Computed values

Task: estimate the GGA-PBEsol result for cubic perovskite SrTaO₃.
Answer: volume per atom 13.0 A^3/atom

Experimentally, S (R-3) at ambient pressure has a volume of 24.10 Å³/atom (diffraction).
Q: What does r2SCAN+D3(BJ) give for rhombohedral S (R-3) (at 1.5 GPa)?
A: The volume per atom is 21.2 A^3/atom.

Task: estimate the MACE-MPA-0 (machine-learned potential) result for TaNb₂WC₄ (R3m, rhombohedral) (ordered R3m structure with 10% unlike-atom pairs).
Answer: volume per atom 11.1 A^3/atom

Task: estimate the HSE12s result for LiCu₃ (Pm-3m, cubic).
Answer: volume per atom 12.4 A^3/atom

Q: What does HSE06+D3 give for C₁₆H₄F₆P₂Se₂ (P-1, triclinic) (under 3 GPa pressure)?
A: The volume per atom is 11.3 A^3/atom.

In experiments on unstrained Li3Sb (P63/mmc), the volume is 19.88 Å³/atom (diffraction).
Q: What does GGA-PBEsol give for α-Li₃Sb (biaxially strained by +1.2% in the (0001) plane)?
A: The volume per atom is 19.7 A^3/atom.

Q: What does GGA-PBEsol give for TiPt₅P (P4/mmm, tetragonal) (biaxially strained by +3% in the (001) plane)?
A: The volume per atom is 15.4 A^3/atom.

Task: estimate the DFT-LDA result for K₂TaNbO₆ (Cm, monoclinic) (remark: doubtful).
Answer: volume per atom 12.3 A^3/atom

In experiments on GaCl3 (C2/m) at ambient pressure, the volume is 29.31 Å³/atom (diffraction).
Task: estimate the rev-vdW-DF2 result for GaCl3 (P-1) (at 8 GPa).
Answer: volume per atom 19.7 A^3/atom

Task: estimate the rev-vdW-DF2 result for Mo₂VReS₈ (Imm2, orthorhombic) (biaxially strained by +2.4% in the (010) plane).
Answer: volume per atom 18.2 A^3/atom

Task: estimate the r2SCAN meta-GGA result for TiAlMo5 (Fmm2) (at 3 GPa).
Answer: volume per atom 15.4 A^3/atom

Q: What does HSE06 hybrid DFT give for Ta₃NbW₂Ag₂ (Pmm2, orthorhombic) (under 3 GPa pressure)?
A: The volume per atom is 17.1 A^3/atom.

In the lab, Li2ZnGeS4 (Pc) shows a volume of 19.84 Å³/atom (296 K, diffraction).
Q: What does HSE06 hybrid DFT give for Li2ZnGeS4 (Pmn21)?
A: The volume per atom is 20.0 A^3/atom.

Task: estimate the PET-MAD-S 1.6 (machine-learned potential) result for SnGeSi₈ (Imm2, orthorhombic) (uniaxial strain ε = -1% along [001]).
Answer: volume per atom 21.6 A^3/atom

Q: What does OFR2 give for ScRu₂Sb₂ (I4/mmm, tetragonal)?
A: The volume per atom is 20.1 A^3/atom.

Task: estimate the vdW-DF3-opt1 result for Sr₂Rh₂GeSi (P4mm, tetragonal) (remark: doubtful: it relaxed to a cell whose proportions differ from the given one's by over 8%).
Answer: volume per atom 23.2 A^3/atom

Task: estimate the HSE06 hybrid DFT result for Sc5Co4Sn (P4/mmm) (remark: doubtful: it relaxed to a cell whose proportions differ from the given one's by over 8%).
Answer: volume per atom 17.7 A^3/atom

Task: estimate the optB88-vdW result for Ba₃BiAs₄ (Immm, orthorhombic).
Answer: volume per atom 34.9 A^3/atom

Task: estimate the MACE-MPA-0 (machine-learned potential) result for HfMoN₂ (P4/mmm, tetragonal).
Answer: volume per atom 11.1 A^3/atom

Q: What does r2SCAN+D3(BJ) give for C₁₆H₂₀Te₂ (P-1, triclinic)?
A: The volume per atom is 10.1 A^3/atom.

Q: What does r2SCAN meta-GGA give for B₅Al₃PSb₇ (Pmm2, orthorhombic)?
A: The volume per atom is 21.2 A^3/atom.

Task: estimate the EAM (force field) result for CoNi₃Pd₄ (R3m, rhombohedral).
Answer: volume per atom 13.2 A^3/atom

Q: What does r2SCAN meta-GGA give for ε1-Cu₃Ge (Pmmn, orthorhombic)?
A: The volume per atom is 12.4 A^3/atom.

In the lab, Ta (Im-3m) shows a volume of 18.06 Å³/atom (diffraction).
Task: estimate the MS-B86bl result for Ta (Im-3m, cubic).
Answer: volume per atom 17.8 A^3/atom

Q: What does GGA-PBEsol give for Ba2Zn7Tl (P-4m2)?
A: The volume per atom is 22.2 A^3/atom.

Task: estimate the HSE06 hybrid DFT result for Pd₆AgAl₂ (Fmmm, orthorhombic).
Answer: volume per atom 14.9 A^3/atom

Task: estimate the SevenNet-0 (machine-learned potential) result for Sr₃FeBi₂O₉ (P-3m1, trigonal).
Answer: volume per atom 14.8 A^3/atom

Q: What does GGA-PBEsol give for SrCu (R-3m, rhombohedral) (biaxially strained by +1.5% in the (0001) plane)?
A: The volume per atom is 30.2 A^3/atom.

Task: estimate the r2SCAN meta-GGA result for BaZrN2 (P4/nmm) (+3% uniaxial strain along [001]).
Answer: volume per atom 18.5 A^3/atom

Task: estimate the LAK result for MgPt₂Al (P4/mmm, tetragonal) (uniaxial strain ε = +1% along [001]).
Answer: volume per atom 15.3 A^3/atom

Task: estimate the MS0 result for YFeGa (P4/nmm, tetragonal).
Answer: volume per atom 18.9 A^3/atom

Task: estimate the GGA-PBE result for BaSrCoPb₃ (Fddd, orthorhombic).
Answer: volume per atom 34.1 A^3/atom